[RPBE] Ir2Al9 (P21/c), (001) surface, 8.7 Å film: computed band gap = 0.0 eV
[PBE] zinc-blende cadmium sulfide (F4̄3m), (110)-oriented surface, 10.5 Å thick film: computed band gap = 1.6 eV [measured: bulk CdS (sphalerite, F-43m): band gap 2.4 eV]
[PBEsol] InGa₂ScO₆ (Cm): computed band gap = 2.4 eV
[r2SCAN] rutile-type manganese(II) fluoride (remark: not the ground state): computed band gap = 1.5 eV [measured: band gap 9.0 eV (rutile)]
[HSE06@PBE] Cd₂ZnS₂Se (Imm2): computed band gap = 2.1 eV
[LDA] CdO (Fm-3m), (110) surface, 6.8 Å film: computed band gap = 0.0 eV [measured: bulk CdO (rock-salt, Fm-3m): band gap 0.8 eV (298 K, indirect)]
[LDA] rubidium hexaiodoplatinate (Fm3̄m): computed band gap = 0.2 eV [measured: band gap 1.33 eV (powder)]
[HSE06] SnGe (F-43m), (110) surface, 10.8 Å film, hydrogen-capped: computed band gap = 1.2 eV
[WC] SnGe₅ (Imm2): computed band gap = 0.0 eV
[HSE06] rutile (titanium dioxide): computed band gap = 3.4 eV [measured: band gap 3.02 eV (rutile, direct)]
[PBEsol] Mg₄Ni₃ (C2/m), (001)-oriented surface, 10.7 Å thick film: computed band gap = 0.0 eV
[HSEsol] chalcopyrite MgSiAs2 (I-42d): computed band gap = 1.8 eV [measured: optical gap 1.83 eV (at an unstated temperature)]
[HSE06@PBE] gallium trichloride (C2/m): computed band gap = 4.9 eV
[HSE06@PBE] yttrium disilicate, (110)-oriented slab, t ≈ 11 Å, outermost O atoms replaced with Se: computed band gap = 5.0 eV
[HSE06] Bi₃SbSe₃Te₃ (Pm), two-dimensional crystal, layer count 2: computed band gap = 0.7 eV
[r2SCAN] LiRuIn₂ (Fm3̄m): computed band gap = 0.0 eV